Computed values

| formula | symmetry | theory | remark | result | measured |
|---|---|---|---|---|---|
| Tl2CuBeF6 | C2/c | DFT-r2SCAN | - | density 6.35 g/cm³; cohesive energy 4.11 eV/atom | - |
| trigonal CsNbF$_6$ | P3m1, no. 156 | PBE0 | - | net moment 0.0 μB per atom | - |
| triclinic PI$_4$Cl$_3$ | P-1, no. 2 | r2SCAN+D4 | - | net moment 0.0 μB per atom | - |
| orthorhombic PbBiFeSe$_4$ | Imm2, no. 44 | DFT-r2SCAN | - | volume 27 Å³ per atom | - |
| orthorhombic Rb$_2$MoSe$_4$ | Pnma, no. 62 | HSEsol | - | computed band gap 1.6 eV | - |
| tetragonal CaRh$_4$Be$_2$Ge$_2$ | I4/mmm, no. 139 | DFT-r2SCAN | - | volume 15 Å³ per atom | - |
| monoclinic BiCd$_4$O(BO$_3$)$_3$ | Cm, no. 8 | DFT-r2SCAN | - | energy of formation -1.9 eV per atom | - |
| FeAlBr6 | R3 | r2SCAN+rVV10 | - | volume 27 Å³ per atom | - |
| FePt2Zn | P4/mmm | DFT-r2SCAN | - | largest atomic moment 3.41 μB; magnetisation 0.00 T; size of the spin polarisation at Fermi level 0.0 %; lead of parallel spins over the best other order -71 meV per magnetic atom | - |
| trigonal Cs$_3$Pb$_3$BiSb$_2$ | P3m1, no. 156 | DFT-r2SCAN | - | volume 44 Å³ per atom | - |
| tetragonal SmAgSb$_2$ | P4/nmm, no. 129 | DFT-r2SCAN | - | energy of formation -0.8 eV per atom | - |
| orthorhombic Na$_2$Ta$_3$Se$_9$ | Imm2, no. 44 | DFT-r2SCAN | - | net moment 0.0 μB per atom | - |
| monoclinic AgBeAlTe$_3$ | Cc, no. 9 | DFT-HSE06 | - | energy of formation -0.5 eV per atom | - |
| 2H-LaBr$_2$ | - | r2SCAN+rVV10 | - | volume 34 Å³ per atom | volume = 33.71 Å³/atom (diffraction) |
| orthorhombic WB$_6$ | Pnnm, no. 58 | DFT-PBE | - | density 7.70 g/cm³; energy above competing phases 463 meV/atom; cohesive energy 6.27 eV/atom; states at Fermi level 0.23 per eV per atom | - |
| MgSc2O4 | Cmcm | DFT-HSE06 | - | computed least direct gap 4.90 eV | - |
| monoclinic RbGaS$_3$ | P2$_1$/c, no. 14 | DFT-r2SCAN | the crystal is unstable | energy given off on taking up O2 4.57 eV per molecule | - |
| CoNi2SiS4 | C2 | DFT-r2SCAN | - | volume 17 Å³ per atom | - |
| CeRe3C2 | P6/mmm | DFT-r2SCAN | - | net moment 0.0 μB per atom | - |
| K2MgSbI | Pmmn | optB86b-vdW | - | net moment 0.0 μB per atom | - |
| rhombohedral KSnF$_3$ | R3c, no. 161 | PBE0 | - | energy of formation -2.6 eV per atom | - |
| monoclinic Ga$_2$O$_3$ | - | DFT-PBE | - | volume 11 Å³ per atom | volume = 10.44 Å³/atom (273 K, diffraction) |
| orthorhombic LaInSe$_2$ | Amm2, no. 38 | HSEsol | - | computed band gap 0.3 eV | - |
| hexagonal NaZnSb | P6$_3$mc, no. 186 | DFT-PBE | - | computed band gap 0.1 eV | - |